Calculated properties

* gamma-Cu9In4, P = 10 GPa: DFT-PBEsol (remark: without LO-TO splitting) maximum zone-center phonon frequency (no LO-TO splitting) 269 cm⁻¹
* beta-krypton difluoride (P4_2/mnm, tetragonal), P = 8 GPa: r2SCAN+D3(BJ) electron effective mass 0.77 mₑ
* In3GaP3Sb (Amm2, orthorhombic): DFT-r2SCAN volume 26 A^3/atom
* CuFe5Se8 (F-43m, cubic): PBEsol+DMFT largest local d moment surviving at long times in the paramagnet 0.696 Bohr magnetons, maximum equal-time d-shell moment 1.895 Bohr magnetons, quasiparticle mass enhancement factor m*/m_b 1.659
* Cd2Zn2SSe3 (P3m1, trigonal): Stillinger-Weber (force field) (remark: without LO-TO splitting) maximum zone-center phonon frequency (no LO-TO splitting) 421 cm⁻¹
* HfTi3Si2C6 (P3m1, trigonal): MACE-MPA-0 (machine-learned potential) formation enthalpy -0.1 eV/atom
* CaIr2In2 (P2_1/m, monoclinic): DFT-PBEsol minimum pair distance r_min around Ir sites 2.502 Å
* Hf4MnCu (P4/mmm, tetragonal), ε_[100] = +0.5%, uniaxial: DFT-r2SCAN electronic DOS in a window of about ±0.2 eV centered on the Fermi energy 1.014 states/eV per atom, electron spin polarization in an energy window around E_F -45.85 %, maximum atom-resolved spin moment 2.470 Bohr magnetons
* MnReIr8 (P4/m, tetragonal), up-up-down spin configuration: WC net magnetization 0.1 Bohr magnetons per atom
* tin selenide (I4/mmm, tetragonal): vdW-DF2 volume 34 A^3/atom [experiment: SnSe (Fm-3m): volume = 27.27 Å³/atom (diffraction)]
* TaNbCo4Mo2 (P-4m2, tetragonal), (001) biaxial strain, ε = +1.5%: PET-OMat-S (machine-learned potential) volume 14 A^3/atom
* PdNi7Ge4 (P-3m1, trigonal): DFT-r2SCAN (remark: doubtful: it includes the strain energy of another functional's geometry) formation enthalpy -0.3 eV/atom
* AlB2-type zirconium diboride (P6/mmm, hexagonal), ε_[0001] = -2%, uniaxial: DFT-HSE06 electronic DOS in a window of about ±0.2 eV centered on the Fermi energy 0.084 states/eV per atom, strain energy 5.581 meV per atom, longitudinal stress in uniaxial tension (+) or compression (−) -8.912 GPa
* HfZrTiSiS8 (I-4, tetragonal): AM05 (remark: without LO-TO splitting) maximum zone-center phonon frequency (no LO-TO splitting) 493 cm⁻¹
* Fe3PtNi2 (Cmmm), +2.4% shear strain between [001] and [100]: DFT-PBEsol computed band-gap energy 0.0 eV
* Ag2Al2STe3 (Pc, monoclinic), ordered P1 structure with 42% unlike-atom pairs: PET-OMat-S (machine-learned potential) volume 29 A^3/atom
* elpasolite Rb2KYF6 (Fm-3m, cubic): BEEF-vdW computed band-gap energy 6.3 eV
* TiCo6Al6 (Immm), -2% biaxial strain in the (001) plane: DFT-PBEsol net magnetization 0.2 Bohr magnetons per atom
* NbSeS (P-3m1, trigonal), ordered P-3m1 structure with 12% unlike-atom pairs: MS0 (remark: doubtful: it includes the strain energy of another functional's geometry) formation enthalpy -0.9 eV/atom
* AuAg2Sn4 (C2/m, monoclinic): DFT-HSE06 electronic DOS in a window of about ±0.2 eV centered on the Fermi energy 0.332 states/eV per atom
* Li2Mn2SnO6 (Cmce, orthorhombic): PBE+U formation enthalpy -2.1 eV/atom
* SrBiFeNbO6 (R3, rhombohedral): PET-OMat-S (machine-learned potential) softest optical mode frequency at q = 0 (negative if unstable) 93.18 cm⁻¹
* CrVZrN3 (P3m1, trigonal): DFT-PBEsol electronic DOS in a window of about ±0.2 eV centered on the Fermi energy 0.475 states/eV per atom, electron spin polarization in an energy window around E_F -3.44 %, maximum atom-resolved spin moment 2.239 Bohr magnetons, magnetocrystalline anisotropy K per atom (K > 0 for an easy axis) 0.000 meV per atom, MCA energy density (+ easy axis, − easy plane) -0.002 MJ/m³, M_orb for the most magnetic atomic species -0.024 Bohr magnetons
* NbNi2Si (Fm-3m, cubic): DFT-HSE06 formation enthalpy -0.4 eV/atom
* Mo3NbSe8 (P-6m2, hexagonal): r2SCAN+D3(BJ) lattice parameter a 3.346 Å, c lattice constant 25.68 Å, ρ_calc 6.753 g/cc, mean nearest-neighbor separation 2.544 Å
* CsAgAu2Se2 (C2/m, monoclinic), (001) biaxial strain, ε = +1.6%: DFT-PBEsol (remark: doubtful) electron effective mass 0.38 mₑ
* UNi4In (F-43m, cubic), ε_[110] = +1%, uniaxial: SevenNet-0 (machine-learned potential) strain energy 0.342 meV per atom, longitudinal stress in uniaxial tension (+) or compression (−) 0.740 GPa
* Cu6MgGe (Amm2, orthorhombic): DFT-HSE06 (remark: doubtful: it includes the strain energy of another functional's geometry) formation enthalpy 0.0 eV/atom
* orthorhombic antiperovskite Sr3SiO, (001) biaxial strain, ε = +2.4%: DFT-HSE06 computed min. direct gap 0.870 eV [experiment: unstrained Sr3SiO (Pnma): band gap = 0.84 eV (powder, diffuse reflectance)]
* Ba2Pd2TeSeO12 (C2, monoclinic): MACE-MPA-0 (machine-learned potential) Voigt–Reuss–Hill shear modulus 36.81 GPa, Hill Young's modulus E_H 96.77 GPa, ν_H 0.315, isotropic aggregate V_P 5.060 km/s, aggregate shear-wave velocity V_S 2.632 km/s, Debye temperature from elastic constants 352.6 K
* LiCa2AlSe4 (I-4, tetragonal): DFT-HSE06 computed min. direct gap 3.943 eV, orientationally averaged effective hole mass (harmonic average) 2.171 mₑ, Voigt–Reuss–Hill shear modulus 9.20 GPa, Hill Young's modulus E_H 25.31 GPa, elastic tensor component C11 49.96 GPa, elastic tensor component C12 32.41 GPa
* Sc2NAs (R-3m, rhombohedral): DFT-r2SCAN bulk modulus B 135 GPa